- triclinic LiMg₇Mo₁₆O₃₂ [No. 1]: r²SCAN+U cell volume per atom 12.1 Å^3/atom
- MgZn2N2 [P-3m1], interstitial Cu: r2SCAN ΔV on adding one Cu atom 24.9 Å3, ΔM_tot of the cell on adding one Cu atom 0.00 μB
- tetragonal CoNiSi₄ [No. 123]: r2SCAN enthalpy of formation -0.42 eV per atom
- monoclinic AsIrPSi [No. 14]: G0W0 with spin-orbit coupling theoretical band-gap energy 1.46 eV
- orthorhombic Be₃CdSe₄ [No. 33]: r²SCAN+rVV10 formation energy with respect to competing phases 29 meV atom⁻¹
- K3Cu2Au11 [C2/m]: r2SCAN modulus of rigidity 29 GPa, elastic modulus 78 GPa
- tetragonal BaO₃ [No. 113]: r²SCAN+rVV10 theoretical band-gap energy 2.80 eV
- CsBeSi3P5 [C2/c]: r²SCAN+rVV10 density 3.00 g/cm³, formation energy with respect to competing phases 4 meV atom⁻¹, cohesive energy 4.14 eV per atom
- orthorhombic N₄SiSnZn₂ [No. 31]: HSE06 net magnetization 0.00 Bohr magnetons per atom
- hexagonal HfN₂SbTi₂ [No. 194], (101̄1) facet: PBEsol surface energy γ 1.44 J m-2
- tetragonal CuO₃Si [No. 83]: r²SCAN+U+rVV10 theoretical band-gap energy 2.45 eV [experiment: CuO3Si (dehydrated dioptase, R-3): band gap 3.52 eV (powder, 300 K, UV-VIS reflectance)]
- orthorhombic BiN₅₀Ta₂₉ [No. 38]: r2SCAN bulk modulus B 252 GPa
- Ru2VGa [Fm-3m], (331) surface: r²SCAN+rVV10 E_vac − EF 4.44 eV
- L12 MgPt₃: r2SCAN density 16.70 g/cm³, formation energy with respect to competing phases -45 meV atom⁻¹, cohesive energy 5.31 eV per atom, density of states at the Fermi level 0.94 per eV per atom
- orthorhombic Co₂N₅Th₃ [No. 71]: r²SCAN+rVV10 modulus of rigidity 108 GPa, elastic modulus 277 GPa
- orthorhombic FIrN₆ [No. 62]: r²SCAN+rVV10 enthalpy of formation -0.18 eV per atom
- triclinic AgGe₄Lu₇O₂₀ [No. 1]: r2SCAN cell volume per atom 13.9 Å^3/atom
- argutite (GeO₂): the study of doping limits (r²SCAN, against HSE06's band edges) p-type Fermi-level pinning energy above the valence-band maximum 0.51 eV, n-type Fermi-level pinning position below the conduction band edge -1.20 eV
- tetragonal AsMg₃O₁₆S₃Y [No. 115], (210) facet: r2SCAN surface energy γ 0.60 J m-2
- monoclinic S₃Se₅TlV₄ [No. 8]: r2SCAN density 4.65 g/cm³, formation energy with respect to competing phases 31 meV atom⁻¹, cohesive energy 4.16 eV per atom, density of states at the Fermi level 0.12 per eV per atom
- Mg13GeTe7Se7 [R3], (12-38) surface: r2SCAN surface energy γ 0.37 J m-2
- rhombohedral CaHORhTe₂ [No. 160]: r²SCAN+rVV10 density 6.01 g/cm³, cohesive energy 4.34 eV per atom
- cubic O₁₆Sn₃Ta₄ [No. 217]: HSE06 net magnetization 0.00 Bohr magnetons per atom
- monoclinic O₁₂SnV₄ [No. 5]: HSE06 cell volume per atom 14.9 Å^3/atom